formula & symmetry & case & method & remark & result & observed \\
\hline
Ag9Zn2Al & P4/mmm & - & HISS & - & density of states within about 0.4 eV of the Fermi level 0.237 states/eV per atom & - \\
CaAu5 & P6/mmm & Ni substituting for Au (8-fold site), 1 in 30 & PBEsol & - & density of states within about 0.4 eV of the Fermi level 0.350 states/eV per atom & - \\
Ta$_3$Nb$_5$C$_4$N$_4$ & Cm & $\mathrm{P_{N}}$ center (site 4 of 4), 1 out of 12 & HSE06 & - & density of states within about 0.4 eV of the Fermi level 0.306 states/eV per atom & - \\
Ir$_3$Co & P$\bar{6}$m2 & - & LDA & - & density of states within about 0.4 eV of the Fermi level 1.239 states/eV per atom; spin polarisation near the Fermi level -0.59 %; largest spin moment on one atom 1.500 μB & - \\
Ge$_5$Si$_3$C$_6$ & Cm & - & r2SCAN & - & density of states within about 0.4 eV of the Fermi level 0.093 states/eV per atom & - \\
Y$_5$ScSb$_6$ & C2/m & - & HSE06 & - & density of states within about 0.4 eV of the Fermi level 0.095 states/eV per atom & - \\
La$_2$Pt$_4$InSi$_3$ & P$\bar{4}$m2 & $\mathrm{V_{Si}}$ (q = 0) center (4-fold site), simulation box of 30 atoms & r²SCAN+SOC & - & density of states within about 0.4 eV of the Fermi level 0.540 states/eV per atom & - \\
Cu14ZnGe & Amm2 & neutral Cu vacancy (site 2 of 7), 48-atom cell & LDA & - & density of states within about 0.4 eV of the Fermi level 0.308 states/eV per atom & - \\
Y$_3$Ni$_2$AuIn$_3$ & P31m & $\mathrm{Sc_{Y}}$ center, 1 out of 9 & PBEsol & - & density of states within about 0.4 eV of the Fermi level 0.626 states/eV per atom & - \\
Sr$_5$PtAg$_2$ & C2/c & $\mathrm{Cd_{Ag}}$ center, with 25% cadmium & HSE06 & - & density of states within about 0.4 eV of the Fermi level 0.544 states/eV per atom & - \\
MnAl12 & Im-3 & Pb substituting for Mn, 1 in 4 & LDA & - & density of states within about 0.4 eV of the Fermi level 0.378 states/eV per atom & - \\
Cu$_3$Nb$_2$O$_8$ & P$\bar{1}$ & $\mathrm{Sc_{Cu}}$ center (site 2 of 2), with 16.7% scandium & PBEsol & not the ground state; doubtful: two programs disagree under PBEsol & density of states within about 0.4 eV of the Fermi level 0.247 states/eV per atom; spin polarisation near the Fermi level -62.93 %; net spin moment of the cell 4 μB & - \\
Ga$_7$AlN$_5$P$_3$ & P3m1 & $\mathrm{As_{N}}$ center (site 5 of 5), 1 out of 15 & HSE06 & - & density of states within about 0.4 eV of the Fermi level 0.023 states/eV per atom & - \\
TiIrSi & Pnma & $\mathrm{Ti_{Ir}}$ (q = 0) center, simulation box of 24 atoms & r2SCAN & doubtful: the average over energy may be far from the value at the Fermi level itself, and can even change the other way & density of states within about 0.4 eV of the Fermi level 0.580 states/eV per atom & - \\
MgVRuCo & F$\bar{4}$3m & $\mathrm{v_{Co}}$ (q = 0) center, simulation box of 32 atoms & HSE06 & doubtful: the average over energy may be far from the value at the Fermi level itself, and can even change the other way & density of states within about 0.4 eV of the Fermi level 0.255 states/eV per atom & - \\
Cu7Si & Fm-3m & - & HSE06 & - & density of states within about 0.4 eV of the Fermi level 0.187 states/eV per atom & - \\
ScZr$_4$Ni$_5$Sn$_5$ & R3m & $\mathrm{V_{Sn}}$ (q = 0) center (site 3 of 5), simulation box of 45 atoms & SOGGA11 & doubtful: the average over energy may be far from the value at the Fermi level itself, and can even change the other way & density of states within about 0.4 eV of the Fermi level 0.456 states/eV per atom & - \\
V$_{15}$Co & Cmmm & - & PBEsol & - & density of states within about 0.4 eV of the Fermi level 1.419 states/eV per atom; shear modulus (Hill average) 35.77 GPa; Young's modulus (Hill average) 101.3 GPa; Poisson's ratio (Hill average) 0.417 & V0.9375Co0.0625 (alloy, Im-3m): shear modulus = 52.5 GPa (ultrasonic pulse-echo) \\
Y2HfP3 & I4/mmm & neutral Hf vacancy, 30-atom cell & TPSS & - & density of states within about 0.4 eV of the Fermi level 0.164 states/eV per atom & - \\
Cu$_2$GeS$_3$ & Cm & $\mathrm{Pd_{Ge}}$ center, 1 out of 5 & rev-vdW-DF2 & - & density of states within about 0.4 eV of the Fermi level 0.304 states/eV per atom & - \\
Mg$_3$Pd & P6$_3$cm & $\mathrm{V_{Mg}}$ (q = 0) center (site 2 of 4), simulation box of 24 atoms & HSE06 & - & density of states within about 0.4 eV of the Fermi level 0.377 states/eV per atom & - \\
Sn3Si4C3 & P1 & - & PBEsol & - & density of states within about 0.4 eV of the Fermi level 0.201 states/eV per atom & - \\
MgY2Cd4 & C2/m & - & PBEsol & - & density of states within about 0.4 eV of the Fermi level 0.651 states/eV per atom; shear modulus (Hill average) 23.29 GPa; Young's modulus (Hill average) 62.10 GPa; highest zone-centre vibration of the computed cell 269.2 cm⁻¹; Poisson's ratio (Hill average) 0.333; longitudinal speed of sound in a polycrystal 3.753 km/s & - \\
L12 Ni$_3$Fe & - & $\mathrm{Bi_{Ni}}$ center, 1 out of 24 & PBEsol & - & density of states within about 0.4 eV of the Fermi level 0.956 states/eV per atom; spin polarisation near the Fermi level -61.16 %; largest spin moment on one atom 2.861 μB & - \\
Sc$_4$IrCo$_2$ & R$\bar{3}$m & $\mathrm{V_{Co}}$ (q = 0) center, simulation box of 28 atoms & r²SCAN+rVV10 & - & density of states within about 0.4 eV of the Fermi level 0.581 states/eV per atom & - \\
TaIrCu$_4$ & F$\bar{4}$3m & - & LAK & - & density of states within about 0.4 eV of the Fermi level 0.304 states/eV per atom & - \\
D022 VAl3 & I4/mmm & Hf substituting for Al (site 2 of 2), 1 in 27 & HSE12s & - & density of states within about 0.4 eV of the Fermi level 0.144 states/eV per atom & - \\
Nb$_4$B$_2$SnS & P$\bar{6}$m2 & $\mathrm{V_{S}}$ (q = 0) center, simulation box of 32 atoms & PBEsol & - & density of states within about 0.4 eV of the Fermi level 0.452 states/eV per atom & - \\
BaAu$_3$Ga$_2$ & P6/mmm & $\mathrm{Hg_{Au}}$ center, 1 out of 18 & r²SCAN+SOC & - & density of states within about 0.4 eV of the Fermi level 0.404 states/eV per atom & - \\
AlB2 & P6/mmm & P substituting for B, 1 in 48 & optB86b-vdW & - & density of states within about 0.4 eV of the Fermi level 0.134 states/eV per atom & - \\
Zr4MoIr3 & I4/mmm & Ru substituting for Ir (site 2 of 2), 1 in 12 & r2SCAN & - & density of states within about 0.4 eV of the Fermi level 0.428 states/eV per atom & - \\
Y2Cu2P3 & P-1 & - & r²SCAN+SOC & - & density of states within about 0.4 eV of the Fermi level 0.120 states/eV per atom & - \\